DFT results

With r²SCAN, we obtain for MgSc2GeO6 (R3) a G_Hill of 90.71 GPa, a VRH Young's modulus of 231.6 GPa, a C11 of 331.6 GPa, a C12 of 150.5 GPa and a C13 of 95.09 GPa.
As measured, KTaO3 (Pm-3m) has a shear modulus of 124 GPa, a Young's modulus of 316 GPa, a C11 of 431 GPa (cubic, single crystal, 298 K), a C12 of 103 GPa (cubic, single crystal, 298 K) and a C44 of 99 GPa (cubic perovskite, single crystal, Brillouin scattering). Calculations on KTaO3 (Pm-3m) with r²SCAN yield a G_Hill of 135.3 GPa, a VRH Young's modulus of 334.0 GPa, a C11 of 462.1 GPa, a C12 of 82.84 GPa and a C44 of 107.7 GPa.
Calculations on MgHg5S6 (C222) with PET-MAD-S 1.6 (machine-learned potential) yield a G_Hill of 13.12 GPa, a VRH Young's modulus of 36.44 GPa, a polycrystalline Poisson's ratio ν (Hill average) of 0.389, an aggregate compressional wave velocity V_P of 3.303 km s⁻¹, a v_t (polycrystal) of 1.409 km s⁻¹ and an elastic-constant Debye temperature T_D of 161.0 K.
Calculations on ScTi2B6 (P6/mmm) (same cell size and shape as ScV2B6) with SevenNet-l3i5 (machine-learned potential) yield a G_Hill of 201.2 GPa, a VRH Young's modulus of 485.9 GPa, a C11 of 589.8 GPa, a C12 of 137.0 GPa, a C13 of 171.6 GPa and a C33 of 387.0 GPa.
With GGA-PBEsol, we obtain for Na2Al2SeS3 (C2) a G_Hill of 10.55 GPa, a VRH Young's modulus of 28.71 GPa, a polycrystalline Poisson's ratio ν (Hill average) of 0.360, an aggregate compressional wave velocity V_P of 4.415 km s⁻¹ and a v_t (polycrystal) of 2.064 km s⁻¹.
With GGA-PBEsol, we obtain for NaTlHg2Sb2 (P-3m1) a G_Hill of 12.13 GPa, a VRH Young's modulus of 31.55 GPa, a C11 of 77.51 GPa, a C12 of 45.41 GPa, a C13 of 17.02 GPa and a C33 of 16.15 GPa.
Calculations on BaSr3Au4Pb4 (C2/m) with SevenNet-l3i5 (machine-learned potential) yield a G_Hill of 12.99 GPa, a VRH Young's modulus of 34.89 GPa, a polycrystalline Poisson's ratio ν (Hill average) of 0.343, an aggregate compressional wave velocity V_P of 2.457 km s⁻¹, a v_t (polycrystal) of 1.200 km s⁻¹ and an elastic-constant Debye temperature T_D of 127.8 K.
With rev-vdW-DF2, we obtain for MgY2Te4 (R-3m) a G_Hill of 18.24 GPa, a VRH Young's modulus of 45.47 GPa, a C11 of 67.81 GPa, a C12 of 17.93 GPa and a C13 of 14.31 GPa.
With SevenNet-l3i5 (machine-learned potential), we obtain for Pb2Sn3O8 (C2/m) (same cell size and shape as Ca2Sn3O8) a G_Hill of 24.36 GPa, a VRH Young's modulus of 69.07 GPa, a polycrystalline Poisson's ratio ν (Hill average) of 0.418, an aggregate compressional wave velocity V_P of 4.651 km s⁻¹, a v_t (polycrystal) of 1.748 km s⁻¹ and an elastic-constant Debye temperature T_D of 242.7 K.
With PET-MAD-S 1.6 (machine-learned potential), we obtain for Ba3GaAlSn2 (Imm2) a G_Hill of 19.49 GPa, a VRH Young's modulus of 48.62 GPa, a polycrystalline Poisson's ratio ν (Hill average) of 0.248, an aggregate compressional wave velocity V_P of 3.415 km s⁻¹, a v_t (polycrystal) of 1.978 km s⁻¹ and an elastic-constant Debye temperature T_D of 198.8 K.
When As2S3 (amorphous) is measured, the shear modulus is 6.24 GPa (glass, listed for glass transition range), the Young's modulus is 15.85 GPa (298 K), the Poisson's ratio is 0.31, the longitudinal speed of sound is 2.5 km/s and the transverse speed of sound is 1.49 km/s (290 K). With SOGGA, we obtain for arsenic trisulfide (As2S3) (P21/m) a G_Hill of 21.28 GPa, a VRH Young's modulus of 50.65 GPa, a polycrystalline Poisson's ratio ν (Hill average) of 0.190, an aggregate compressional wave velocity V_P of 3.759 km s⁻¹ and a v_t (polycrystal) of 2.325 km s⁻¹.
With r²SCAN, we obtain for HfTiNi (Pnma) a G_Hill of 44.85 GPa, a VRH Young's modulus of 122.0 GPa, a polycrystalline Poisson's ratio ν (Hill average) of 0.360, an aggregate compressional wave velocity V_P of 4.627 km s⁻¹, a v_t (polycrystal) of 2.162 km s⁻¹ and an elastic-constant Debye temperature T_D of 285.0 K.
Calculations on K2AgAuS2 (P-6m2) with MACE-MPA-0 (machine-learned potential) (remark: doubtful: the cell is unstable against strain in DFT) yield a G_Hill of 16.97 GPa, a VRH Young's modulus of 43.62 GPa, a C11 of 80.81 GPa, a C12 of 46.53 GPa, a C13 of 12.98 GPa and a C33 of 37.43 GPa.
With EAM (force field), we obtain for Pt2CuAl4 (I4/mmm) a G_Hill of 39.89 GPa, a VRH Young's modulus of 106.5 GPa, a C11 of 190.6 GPa, a C12 of 77.99 GPa, a C13 of 89.83 GPa and a C33 of 108.5 GPa.
With SOGGA11, we obtain for LiSrHfNbO6 (F-43m) a G_Hill of 93.92 GPa, a VRH Young's modulus of 237.9 GPa, a C11 of 362.6 GPa, a C12 of 73.23 GPa and a C44 of 69.84 GPa.
With PET-OMAD-S (machine-learned potential), we obtain for ZrTaAl (P63/mmc) a G_Hill of 51.76 GPa, a VRH Young's modulus of 137.0 GPa, a C11 of 205.5 GPa, a C12 of 129.4 GPa, a C13 of 46.70 GPa and a C33 of 309.3 GPa.
With MEAM (force field), we obtain for Pt4Cu3 (R3) a G_Hill of 47.48 GPa, a VRH Young's modulus of 132.2 GPa, a C11 of 283.3 GPa, a C12 of 174.9 GPa, a C13 of 157.3 GPa and a C33 of 285.4 GPa.
With HSE, we obtain for IrRh6Zn (P4/mmm) a G_Hill of 151.2 GPa, a VRH Young's modulus of 382.3 GPa, a C11 of 440.5 GPa, a C12 of 188.3 GPa, a C13 of 191.9 GPa and a C33 of 405.5 GPa.
Calculations on BaSb3 (P21/c) with GGA-PBEsol yield a G_Hill of 10.31 GPa, a VRH Young's modulus of 27.39 GPa, a median photon energy hν for optical transitions of 1.604 eV, a polycrystalline Poisson's ratio ν (Hill average) of 0.328 and an aggregate compressional wave velocity V_P of 2.590 km s⁻¹.
Calculations on PtFeP2 (P21/m) with PET-OMat-S (machine-learned potential) yield a G_Hill of 49.90 GPa, a VRH Young's modulus of 137.1 GPa, a polycrystalline Poisson's ratio ν (Hill average) of 0.373, an aggregate compressional wave velocity V_P of 5.038 km s⁻¹, a v_t (polycrystal) of 2.265 km s⁻¹ and an elastic-constant Debye temperature T_D of 320.6 K.
Calculations on ScRuC2 (P4/nmm) (same cell size and shape as ScFeC2) with PET-OMat-S (machine-learned potential) yield a G_Hill of 107.5 GPa, a VRH Young's modulus of 293.4 GPa, a C11 of 519.1 GPa, a C12 of 353.5 GPa, a C13 of 233.3 GPa and a C33 of 591.0 GPa.
Calculations on TaW2 (Fd-3m) with MACE-MPA-0 (machine-learned potential) yield a G_Hill of 94.82 GPa, a VRH Young's modulus of 255.9 GPa, a C11 of 391.6 GPa, a C12 of 229.4 GPa, a C44 of 105.2 GPa and a polycrystalline Poisson's ratio ν (Hill average) of 0.349.
With GGA-PBEsol, we obtain for CuAu-type copper indium sulfide a G_Hill of 26.32 GPa, a VRH Young's modulus of 70.82 GPa, a C11 of 123.8 GPa, a C12 of 41.66 GPa, a C13 of 64.81 GPa and a C33 of 96.50 GPa.
With PET-OMat-S (machine-learned potential), we obtain for CrBO4 (I-4) a G_Hill of 27.39 GPa, a VRH Young's modulus of 64.23 GPa, a C11 of 71.96 GPa, a C12 of -12.71 GPa, a C13 of 28.05 GPa and a C33 of 91.23 GPa.
With GGA-PBEsol, we obtain for calcium bromide (CaBr2) (Pnma) a G_Hill of 6.46 GPa, a VRH Young's modulus of 16.52 GPa, a polycrystalline Poisson's ratio ν (Hill average) of 0.278, an aggregate compressional wave velocity V_P of 2.499 km s⁻¹, a v_t (polycrystal) of 1.386 km s⁻¹ and an elastic-constant Debye temperature T_D of 143.5 K.
Calculations on Cu7Cd (Fm-3m) with SevenNet-0 (machine-learned potential) yield a G_Hill of 28.42 GPa, a VRH Young's modulus of 78.70 GPa, a C11 of 133.2 GPa, a C12 of 104.1 GPa, a C44 of 44.39 GPa and a polycrystalline Poisson's ratio ν (Hill average) of 0.385.
Calculations on Rb3SbF6 (R3) with SevenNet-l3i5 (machine-learned potential) yield a G_Hill of 9.63 GPa, a VRH Young's modulus of 25.69 GPa, a C11 of 46.62 GPa, a C12 of 26.60 GPa, a C13 of 17.69 GPa and a C33 of 27.95 GPa.
With r²SCAN, we obtain for K5AgO2Se (P4/mmm) (same cell size and shape as K5AgO2Po) a G_Hill of 10.59 GPa, a VRH Young's modulus of 26.67 GPa, a C11 of 35.00 GPa, a C12 of 4.93 GPa and a C13 of 10.59 GPa.
Calculations on CoPdTi2 (Pm) with EAM (force field) (remark: doubtful: it relaxed to a cell whose proportions differ from the given one's by over 8%) yield a G_Hill of 35.77 GPa, a VRH Young's modulus of 98.95 GPa, a polycrystalline Poisson's ratio ν (Hill average) of 0.383, an aggregate compressional wave velocity V_P of 5.197 km s⁻¹, a v_t (polycrystal) of 2.263 km s⁻¹ and an elastic-constant Debye temperature T_D of 305.1 K.
With MACE-MPA-0+D3(BJ) (machine-learned potential), we obtain for 1T-Sc2CCl2 a G_Hill of 31.38 GPa, a VRH Young's modulus of 79.11 GPa, a C11 of 163.7 GPa, a C12 of 41.70 GPa, a C13 of 15.52 GPa and a C33 of 71.42 GPa.
With MACE-MPA-0 (machine-learned potential), we obtain for Mg2ZnSnO4 (C2/m) a G_Hill of 39.55 GPa, a VRH Young's modulus of 97.78 GPa, a polycrystalline Poisson's ratio ν (Hill average) of 0.236, an aggregate compressional wave velocity V_P of 4.702 km s⁻¹, a v_t (polycrystal) of 2.763 km s⁻¹ and an elastic-constant Debye temperature T_D of 399.5 K.
Calculations on Zr6PdSe2 (P-62m) with PET-OMat-S (machine-learned potential) yield a G_Hill of 51.00 GPa, a VRH Young's modulus of 132.8 GPa, a C11 of 180.6 GPa, a C12 of 70.97 GPa, a C13 of 88.17 GPa and a C33 of 151.6 GPa.